First-principles data

When tetragonal ZrO$_{2}$ [P4$_{2}$/nmc, #137] (ε_[100] = +2%, uniaxial) is calculated with DFT-PBEsol (remark: without LO-TO splitting), the highest optical phonon frequency at Γ is 639 1/cm. In the lab, unstrained ZrO2 (tetragonal, P42/nmc) shows a highest zone-centre phonon of 648 cm⁻¹ (powder, Raman spectroscopy).
When Mg3HgSe2Te2 [P3m1] is calculated with DFT-PBEsol (remark: without LO-TO splitting), the highest optical phonon frequency at Γ is 296 1/cm.
When monoclinic Ti$_{2}$V$_{2}$CN$_{3}$ [Pm, #6] is calculated with PET-MAD-S 1.6 (machine-learned potential) (remark: without LO-TO splitting), the highest optical phonon frequency at Γ is 687 1/cm.
We ran DFT (LDA) on tetragonal WSi [P4/nmm, #129] (remark: without LO-TO splitting) and found that its highest optical phonon frequency at Γ is 385 1/cm.
When Al5NAs4 [R3m] is calculated with DFT-PBEsol (remark: without LO-TO splitting), the highest optical phonon frequency at Γ is 678 1/cm.
We ran DFT-PBEsol on rhombohedral AcRhH$_{6}$ [R$\bar{3}$m, #166] (remark: without LO-TO splitting) and found that its highest optical phonon frequency at Γ is 1946 1/cm.
When monoclinic NbW$_{4}$Mo [C2/m, #12] (ε_[010] = -3%, uniaxial) is calculated with DFT-PBEsol (remark: without LO-TO splitting), the highest optical phonon frequency at Γ is 271 1/cm.
When trigonal Cd$_{5}$SnS$_{5}$Te [P3m1, #156] is calculated with HISS (remark: without LO-TO splitting), the highest optical phonon frequency at Γ is 269 1/cm.
When tetragonal ZrTiSi [I4/mmm, #139] (+1.2% isotropic strain within the (001) plane) is calculated with DFT-r2SCAN (remark: without LO-TO splitting), the highest optical phonon frequency at Γ is 338 1/cm.
When trigonal La$_{3}$GeS$_{2}$ [P$\bar{3}$m1, #164] is calculated with PET-OMAD-S (machine-learned potential) (remark: without LO-TO splitting), the highest optical phonon frequency at Γ is 225 1/cm.
When rhombohedral Rb$_{2}$AuI [R$\bar{3}$m, #166] is calculated with DFT-r2SCAN (remark: without LO-TO splitting), the highest optical phonon frequency at Γ is 86 1/cm.
When orthorhombic BaCaBeSb$_{2}$ [Cmc2$_{1}$, #36] (-0.8% isotropic strain within the (100) plane) is calculated with PET-OMat-S (machine-learned potential) (remark: without LO-TO splitting), the highest optical phonon frequency at Γ is 350 1/cm.
When monoclinic Mg$_{2}$Sc$_{2}$MoWO$_{8}$ [C2/m, #12] (ε_[010] = +0.75%, uniaxial) is calculated with PET-OMat-S (machine-learned potential) (remark: not the ground state; doubtful: it relaxed to a cell whose proportions differ from the given one's by over 8%; without LO-TO splitting), the highest optical phonon frequency at Γ is 584 1/cm.
We ran DFT-PBEsol on cubic ordered Hf$_{0.5}$Ti$_{0.5}$Ru [Fm$\bar{3}$m, #225] (remark: without LO-TO splitting) and found that its highest optical phonon frequency at Γ is 235 1/cm.
When Fr2MgTe2 [Ibam] is calculated with DFT-r2SCAN (remark: without LO-TO splitting), the highest optical phonon frequency at Γ is 271 1/cm.
When tetragonal La$_{2}$Bi [I4/mmm, #139] is calculated with PET-MAD-S 1.6 (machine-learned potential) (remark: without LO-TO splitting), the highest optical phonon frequency at Γ is 104 1/cm.
When orthorhombic ordered Zn$_{0.5}$Hg$_{0.5}$S [Pmn2$_{1}$, #31] (-1.5% isotropic strain within the (001) plane) is calculated with Stillinger-Weber (force field) (remark: without LO-TO splitting), the highest optical phonon frequency at Γ is 542 1/cm.
We ran DFT-PBEsol on orthorhombic Pt$_{3}$Pd$_{3}$Ge$_{2}$Si [Amm2, #38] (remark: without LO-TO splitting) and found that its highest optical phonon frequency at Γ is 351 1/cm.
We ran DFT-r2SCAN on MoSbF6 [R-3] (remark: without LO-TO splitting) and found that its highest optical phonon frequency at Γ is 549 1/cm.
We ran DFT-r2SCAN on tetragonal GaAl$_{2}$N$_{3}$ [I$\bar{4}$m2, #119] (ε_[100] = +1.6%, uniaxial) (remark: without LO-TO splitting) and found that its highest optical phonon frequency at Γ is 777 1/cm.
We ran DFT-r2SCAN on hexagonal Nb$_{4}$B$_{2}$SnS [P$\bar{6}$m2, #187] (remark: without LO-TO splitting) and found that its highest optical phonon frequency at Γ is 648 1/cm.
We ran DFT-HSE06 on trigonal TiWCrC$_{3}$ [P3m1, #156] (remark: without LO-TO splitting) and found that its highest optical phonon frequency at Γ is 724 1/cm.
When tetragonal Sc$_{2}$GaAlN$_{4}$ [P4/mmm, #123] (under 3 GPa) is calculated with DFT-r2SCAN (remark: without LO-TO splitting), the highest optical phonon frequency at Γ is 764 1/cm.
We ran DFT-r2SCAN on rhombohedral Mg$_{2}$LaTaO$_{6}$ [R$\bar{3}$, #148] (remark: without LO-TO splitting) and found that its highest optical phonon frequency at Γ is 775 1/cm.